Computed values

Calculations on CdSTe4Zn4 (No. 44) with DFT-PBE yield an E_f of -0.50 eV/atom.
With PET-OMat-S (machine-learned potential), we obtain for the (11-20) surface plane of COV2 (No. 166) (5.9 Å film) a surface energy of 1.95 J m⁻².
Calculations on the (11-20) surface of Si3Ge2Sn (P3m1) (8.1 Å film, hydrogen-capped) with HSE06@PBE yield a theoretical direct band gap of 1.798 eV.
With vdW-DF-cx, we obtain for the neutral V_Al defect (site 1 of 2) in AlAs2Ga (No. 160) (32-atom cell, from the pure elements) (remark: doubtful: it includes the strain energy of another functional's geometry) a ΔE_f of 3.75 eV.
With PET-OMAD-S+D3(BJ) (machine-learned potential), we obtain for S2SeZr (No. 6) an E_f of -1.31 eV/atom.
Calculations on AlAs2In2Sb (No. 156) with DFT-PBEsol yield an E_f of -0.18 eV/atom.
Calculations on the (001) surface plane of CaMgSi (No. 62) (12.4 Å film) with DFT-PBEsol yield an average nearest-neighbor distance of 2.773 Å, a slab thickness between the outermost nuclei of 11.10 Å and a shortest interatomic distance d_min of 2.652 Å.
Calculations on the (100) surface plane of Al3As2Sb (No. 44) (6.2 Å film) with DFT-PBEsol yield an average nearest-neighbor distance of 2.485 Å, a slab thickness between the outermost nuclei of 4.823 Å and a shortest interatomic distance d_min of 2.432 Å.
Calculations on rock-salt InN (Fm-3m) with PET-OMAD-S (machine-learned potential) yield an E_f of 0.15 eV/atom. Experiment gives InN (wurtzite, P63mc) a formation enthalpy of -4.6 kcal/mol, or -0.0997 eV/atom (298 K).
Calculations on the Li_Ni defect in NiO (No. 166) (1 in 14) with DFT-PBEsol yield a theoretical maximum bandgap in the neighbourhood of the Fermi energy of 0.534 eV and a theoretical energy separation between the highest filled and lowest empty states of 0.000 eV. As measured, undoped NiO (R-3m) has a band gap of 4.0 eV (powder, O K-edge x-ray emission and absorption).
Calculations on Al6As2PSb3 (No. 157) with DFT-r2SCAN yield a volume per atom of 25.6 Å^3/atom.
With DFT-PBE, we obtain for TeSe8 (P1) an E_f of 0.00 eV/atom.
With DFT-PBEsol, we obtain for the (110) surface plane of FeRu (No. 123) (5.4 Å film) (remark: doubtful) an average nearest-neighbor distance of 2.469 Å, a slab thickness between the outermost nuclei of 3.630 Å and a shortest interatomic distance d_min of 2.427 Å.
With PET-OMAD-S (machine-learned potential), we obtain for SnSiS3 (R3c) a volume per atom of 25.8 Å^3/atom.
With PBEsol+D3(BJ), we obtain for Zn3HgCd4Te8 (C2) a harmonic average of the effective mass of holes over crystal directions of 0.144 m_e.
With rigid-ion Morse (force field), we obtain for quartz-type GeO2 a volume per atom of 16.6 Å^3/atom. Experimentally, it has a volume of 13.54 Å³/atom (298 K, diffraction).
Calculations on the (11-20) surface plane of AlAsBSb (No. 160) (5.8 Å film) with DFT-PBEsol (remark: doubtful: it includes the strain energy of another functional's geometry) yield a surface energy of 0.89 J m⁻².
With DFT-PBEsol, we obtain for the neutral Vac_Ni defect in MoPt2-type Ni2V (27-atom cell, Ni-rich) a ΔE_f of 2.28 eV.
With DFT-PBE, we obtain for a (0001)-oriented slab of AuMg3 (about 8 Å thick, with Sc for the outermost Mg) an average nearest-neighbor distance of 2.824 Å, a thickness between the outermost atoms of 6.789 Å and a nearest-neighbour distance from a substitution site to the rest of the slab of 2.899 Å.
Calculations on NiRu (No. 123) with BLYP (remark: doubtful: it includes the strain energy of another functional's geometry) yield an E_f of 0.17 eV/atom.
With DFT (LDA), we obtain for the (11-20) surface of MoIr (P-6m2) (5.5 Å film) a density of states N(E) averaged over approximately E_F ± 0.2 eV of 1.100 states/eV per atom.
With rev-vdW-DF2, we obtain for the (001) surface of Ti2GeSi3 (P2/c) (4.3 Å film) a density of states N(E) averaged over approximately E_F ± 0.2 eV of 0.761 states/eV per atom.
With PBE+D3(BJ), we obtain for a sheet of AuSbS2 (P4mm) (1 layer) an E_f of 0.14 eV/atom.
Calculations on the (10-10) surface plane of AuSnY (No. 186) (4.1 Å film) with MACE-MPA-0 (machine-learned potential) yield a surface energy of 1.06 J m⁻².